[PBE+D3] Al4Se3S in P3m1, Sn substituting for Al (site 2 of 4), substitution level 1/16 (remark: doubtful: it includes the strain energy of another functional's geometry): energy of substitution = 1.73 eV
[MACE-MPA-0+D3(BJ) (machine-learned potential)] SnSi3Ge2N8 in Pm: GH = 75.62 GPa, Hill-averaged Young's modulus = 195.8 GPa, maximum phonon frequency at Γ (simulation cell) = 965.0 cm⁻¹, ΔE_mix vs. P21/m Si2GeN4 and P21/m Sn2GeN4 = 56.50 meV/atom, Voigt-Reuss-Hill Poisson ratio ν_VRH = 0.295, empirical Vickers hardness estimate = 11.42 GPa
[SevenNet-l3i5 (machine-learned potential)] YScIn2AlN5 in Imm2: ΔHf = -0.76 eV/atom
[r²SCAN] yttrium aluminum nitride YAl2N3 in P-3m1, (10-10)-oriented surface, 13.4 Å thick film: CBM depth below vacuum = 1.69 eV
[r²SCAN] beta-Li3AsO4: cell length a = 6.250 Å, b lattice parameter = 5.366 Å, lattice parameter c = 4.943 Å [observed: a = 6.276 Å (powder X-ray diffraction, on the paper's own axes)]
[r²SCAN] mercury cadmium sulfide HgCdS2 in Cm, neutral Hg vacancy (site 2 of 3), 36-atom simulation cell (remark: doubtful: the moment doesn't fit the electron count, so bands are partly filled on this k-mesh): total spin magnetic moment of the cell = 1 Bohr magnetons, maximum local spin moment = 0.126 Bohr magnetons
[GGA-PBEsol] WHfSTe3, neutral W vacancy in a sheet, 36-atom simulation cell: calculated energy separation between the highest filled and lowest empty states = 0.000 eV
[r²SCAN] Ga3AsP2 in Cc: cell length a = 6.761 Å, b lattice parameter = 11.71 Å, lattice parameter c = 6.760 Å, mass per unit volume = 4.553 g/cm^3, average nearest-neighbor distance = 2.373 Å, cell angle beta (conventional cell) = 109.5 degrees
[GGA-PBEsol] Pb2ZrTiO6 in P4mm, Bi substituting for Pb, 1 in 6: cell length a = 5.650 Å, lattice parameter c = 4.251 Å, avg. dopant–NN distance (4 neighbors) = 2.336 Å, ΔV/V (per-atom volumes) = 0.290 %
[GGA-PBE] spinel ZnAl2S4: ΔHf = -1.03 eV/atom
[GGA-PBEsol] NbVC in P3m1, (11-20) surface, 6.0 Å film: surface energy = 3.43 J m⁻²
[PET-OMAD-S (machine-learned potential)] platinum silicide Pt2Si3 in P63/mmc, (0001)-oriented surface, 12.0 Å thick film: surface energy = 1.30 J m⁻²
[LAK] In3Al2As4Sb in P1, Pb substituting for In (site 1 of 3), 1 in 9 (remark: doubtful: it includes the strain energy of another functional's geometry): energy of substitution = 1.50 eV
[r²SCAN] In-Au-Bi compound InAu2Bi in P-6m2: ΔHf = -0.14 eV/atom
[GGA-PBEsol] copper zinc oxide CuZnO2 in P3m1, N substituting for O (site 2 of 6), substitution level 1/18: energy of substitution = 3.83 eV
[HSE06@PBE] Mg3ZnSn2Ge2N8 in P1: calculated band gap = 2.53 eV
[PET-OMat-S (machine-learned potential)] barium silicide BaSi in Cmcm: volume = 32.0 Å³ per atom [observed: volume 30.97 Å³/atom (diffraction)]
[r²SCAN] Fe-Co-Ni compound FeCoNi2 in Pmmm, (110)-oriented surface, 4.0 Å thick film: density of states within about 0.2 eV of the Fermi energy = 0.813 states/eV per atom, spin polarization near the Fermi level = -58.16 %, maximum local spin moment = 3.058 Bohr magnetons
[HSE06@PBE] B3 AlAs (110) surface, 10.1 Å thick film: calculated band gap = 1.44 eV [observed: bulk AlAs (F-43m): band gap 2.16 eV (298 K)]
[GGA-PBE] magnesium scandium boride MgScB4 in Pmmm, neutral B vacancy (site 1 of 2), 24-atom host supercell, chemical potentials taken from the elemental phases (remark: doubtful: it includes the strain energy of another functional's geometry): formation energy E_f = 3.23 eV
[SevenNet-0 (machine-learned potential)] Fe-Co-Cu compound Fe2CoCu in Pmmm (remark: doubtful: it relaxed to a cell whose proportions differ from the given one's by over 8%): bulk modulus B = 167 GPa
[PET-MAD-S 1.6 (machine-learned potential)] potassium lutetium fluoride KLuF4 in R-3m, (11-20)-oriented surface, 5.9 Å thick film: surface energy = 0.46 J m⁻²
[GGA-PBEsol] Cs3As2I9 in P-3m1: ΔHf = -1.21 eV/atom
[MACE-MPA-0 (machine-learned potential)] iron sulfide FeS in Pnma, (001)-oriented surface, 11.1 Å thick film: surface energy = 0.39 J m⁻²